Computed values

Within DFT (PBEsol), CaCd$_{3}$O$_{4}$ (space group Pm-3m) is found to have a density of 6.967 g/cm³, a mean distance to the nearest neighbour of 2.360 Å, a lattice constant a of 4.720 Å, a mean distance from Cd to its 6 nearest neighbours of 2.360 Å and a mean distance from Ca to its 6 nearest neighbours of 2.360 Å.
Within DFT (PBEsol), CsCl-type CaPd is found to have a density of 5.830 g/cm³, a mean distance to the nearest neighbour of 3.004 Å, a lattice constant a of 3.468 Å and a mean distance from the Ca site to its 8 nearest neighbours of 3.004 Å. In experiments on it, a = 3.518 Å (cP2).
Within DFT (PBEsol), ZrTi3C4 (space group Pm-3m) is found to have a density of 5.491 g/cm³, a mean distance to the nearest neighbour of 2.203 Å, a lattice constant a of 4.406 Å, a mean distance from Zr to its 6 nearest neighbours of 2.203 Å and a mean distance from Ti to its 6 nearest neighbours of 2.203 Å.
ZrHfCN (space group P4/mmm) was studied in DFT (PBEsol), where its density equals 10.19 g/cm³, its mean distance to the nearest neighbour equals 2.289 Å, its lattice constant a equals 3.244 Å, its lattice constant c equals 4.578 Å and its mean distance from the Zr site to its 6 nearest neighbours equals 2.292 Å.
TiNb$_{2}$B$_{6}$ (space group R-3m) was studied in DFT (PBEsol), where its density equals 6.216 g/cm³, its mean distance to the nearest neighbour equals 1.972 Å, its lattice constant a equals 5.327 Å, its lattice constant c equals 9.734 Å, its mean distance from Ti to its 12 nearest neighbours equals 2.402 Å and its mean distance from Nb to its 12 nearest neighbours equals 2.407 Å.
Within DFT (PBEsol), GaB3P4 (space group P-43m) is found to have a density of 3.476 g/cm³, a mean distance to the nearest neighbour of 2.042 Å, a lattice constant a of 4.762 Å, a mean distance from B to its 4 nearest neighbours of 2.017 Å and a mean distance from Ga to its 4 nearest neighbours of 2.211 Å.
TiWCN (space group P4/mmm) was studied in DFT (PBEsol), where its density equals 10.91 g/cm³, its mean distance to the nearest neighbour equals 2.132 Å, its lattice constant a equals 3.033 Å, its lattice constant c equals 4.264 Å and its mean distance from the W site to its 6 nearest neighbours equals 2.141 Å.
Within DFT (PBEsol), B2 ZrRu (-3% biaxial strain in the (001) plane) is found to have a density of 9.819 g/cm³, a mean distance to the nearest neighbour of 2.766 Å, a shortest distance from Zr to its first shell of neighbours of 2.766 Å, a longest distance from Zr to its first shell of neighbours of 2.766 Å and a strain normal to the (001) plane of 2.393 %.
Within DFT (PBEsol), TiMoN (space group I41md) is found to have a density of 7.391 g/cm³, a mean distance to the nearest neighbour of 2.036 Å, a lattice constant a of 4.186 Å, a lattice constant c of 8.092 Å and a mean distance from the Ti site to its 3 nearest neighbours of 2.071 Å.
Within r2SCAN meta-GGA, BAlNP (space group Pmm2) is found to have a density of 3.082 g/cm³, a mean distance to the nearest neighbour of 1.787 Å, a lattice constant a of 2.720 Å, a lattice constant b of 3.414 Å, a lattice constant c of 4.803 Å and a mean distance from the B site to its 4 nearest neighbours of 1.817 Å.
WTaCSi (space group P3m1) was studied in DFT (PBEsol), where its density equals 12.97 g/cm³, its mean distance to the nearest neighbour equals 2.297 Å, its lattice constant a equals 2.971 Å, its lattice constant c equals 6.781 Å and its mean distance from the Ta site to its 3 nearest neighbours equals 2.254 Å.
MoVC$_{2}$ (space group R-3m) was studied in DFT (PBEsol), where its density equals 7.506 g/cm³, its mean distance to the nearest neighbour equals 2.096 Å, its lattice constant a equals 2.989 Å, its lattice constant c equals 14.66 Å and its mean distance from the Mo site to its 6 nearest neighbours equals 2.153 Å.
ZrTiN$_{2}$ (space group R3m) was studied in DFT (PBEsol), where its density equals 5.206 g/cm³, its mean distance to the nearest neighbour equals 2.009 Å, its lattice constant a equals 3.354 Å, its lattice constant c equals 16.42 Å and its mean distance from the Zr site to its 4 nearest neighbours equals 2.118 Å.
Within DFT (PBEsol), RbYTe$_{2}$ (space group R-3m) is found to have a density of 4.964 g/cm³, a mean distance to the nearest neighbour of 3.203 Å, a lattice constant a of 4.443 Å, a lattice constant c of 25.22 Å and a mean distance from the Rb site to its 6 nearest neighbours of 3.588 Å.
Within DFT (PBEsol), Li$_{2}$AgSn (space group F-43m) is found to have a density of 5.866 g/cm³, a mean distance to the nearest neighbour of 2.806 Å, a lattice constant a of 6.481 Å and a mean distance from the Ag site to its 8 nearest neighbours of 2.806 Å. Measurements on Li2AgSn (F-43m) find a = 6.552 Å (Li2EX series).
pyrite FeSe$_{2}$ was studied in DFT (PBEsol), where its density equals 7.700 g/cm³, its mean distance to the nearest neighbour equals 2.358 Å, its lattice constant a equals 5.692 Å and its mean distance from the Se site to its 4 nearest neighbours equals 2.389 Å. In the lab, it shows a density of 7.34 g/cm³ (dzharkenite, pyrite type, from X-ray cell) and a = 5.783 Å (pyrite, synthesized under high pressure).